Within WC, PtRhTa (#194) is found to have a theoretical bandgap of 0.00 eV.
Within r²SCAN-L, NbZrSiC (#186) is found to have a theoretical bandgap of 0.00 eV.
Within LDA (VWN), AuK2I (#225) is found to have a theoretical bandgap of 2.28 eV.
InScS2 (#160) was studied in BLYP, where its theoretical bandgap equals 0.60 eV.
Ba4Po3S (#221) was studied in hybrid DFT (HSE06), where its theoretical bandgap equals 2.24 eV.
Within QSGW, SrCa5O6 (C2/m) (-1.5% biaxial strain in the (001) plane) is found to have a theoretical bandgap of 7.21 eV.
BaZrO3 (I4/mcm) was studied in r²SCAN-L, where its theoretical bandgap equals 3.42 eV. Measurements on BaZrO3 (cubic perovskite, Pm-3m) find a band gap of 5.3 eV.
Within MS2, Mg3YZn4 (P4/mmm) is found to have a theoretical bandgap of 0.00 eV.
AlPd2ScSr (#119) was studied in MS1, where its theoretical bandgap equals 0.00 eV.
Within HLE16, Pb3MgSeTe3 (Amm2) is found to have a theoretical bandgap of 1.47 eV.
barium yttrium oxide (#63) was studied in GW (G₀W₀@r²SCAN), where its theoretical bandgap equals 4.57 eV.
Within optPBE-vdW, Sc2SeTe2 (#166) is found to have a theoretical bandgap of 0.30 eV.
Within PBEsol+SOC, Nb3Ta2C2N3 (#187) is found to have a theoretical bandgap of 0.00 eV.
Ag2Y2Se3S (#8) (P = 8 GPa) was studied in hybrid DFT (HSE06), where its theoretical bandgap equals 2.25 eV.
Within hybrid DFT (HSE06), rutile WO2 (P42/mnm) is found to have a theoretical bandgap of 0.00 eV.
Within hybrid DFT (HSE06), Ca2BaSe2S (#44) is found to have a theoretical bandgap of 2.98 eV.
ZnMg3CsPAs2 (#25) was studied in DFT-PBEsol, where its theoretical bandgap equals 0.99 eV.
Within BLYP, Pt5Tl (Cmmm) is found to have a theoretical bandgap of 0.00 eV.
Sn8CoMn3 (#89) was studied in HSEsol, where its theoretical bandgap equals 0.00 eV.
Within HSE06@PBE, calcium difluoride (#136) is found to have a theoretical bandgap of 9.03 eV. Experimentally, CaF2 (Fm-3m) has a band gap of 12.0 eV.
ScIn3O6 (#148) (in the Y3ScO6 lattice) was studied in hybrid DFT (HSE06), where its theoretical bandgap equals 2.80 eV.
Within DD-r²SCANH, SiGe3O8 (#1) is found to have a theoretical bandgap of 8.58 eV.
GaInPSb (#156) was studied in hybrid DFT (HSE06), where its theoretical bandgap equals 0.00 eV.
Ag3YMg2 (#123) (in the Mg2YPd3 lattice) was studied in hybrid DFT (HSE06), where its theoretical bandgap equals 0.00 eV.
Within rSCAN, RuO2 (P42/mnm) (+3% biaxial strain in the (110) plane, other dimensions held) is found to have a theoretical bandgap of 0.00 eV. Experimentally, unstrained RuO2 (P42/mnm) has a band gap of 0 eV (a metal, no gap).
Within DFT (r2SCAN), monoclinic nickel diphosphide (#15) is found to have a theoretical bandgap of 0.51 eV. Experiment gives it an optical gap of 0.73 eV (298 K).
InAl2P2Sb (Imm2) (on the lattice of InAl2P2As) was studied in CAM-B3LYP, where its theoretical bandgap equals 3.45 eV.
Within hybrid DFT (HSE06), hexagonal molybdenum(IV) telluride (+1% uniaxial deformation along [11-20]) is found to have a theoretical bandgap of 1.18 eV. As measured, unstrained MoTe2 (2H, P63/mmc) has a band gap of 1.0 eV.
Within DFT (r2SCAN), Na2Sr2AsPO8 (#38) is found to have a theoretical bandgap of 4.41 eV.
Within HSE06+D3(BJ), Lu2YF3Br6 (#12) (+0.5% uniaxial deformation along [001]) is found to have a theoretical bandgap of 4.84 eV.
Zn3CdMgSe5 (#160) was studied in r²SCAN+D3(BJ), where its theoretical bandgap equals 1.69 eV.
Cd2SeS (#115) (3:3 superlattice) was studied in hybrid DFT (HSE06), where its theoretical bandgap equals 1.71 eV.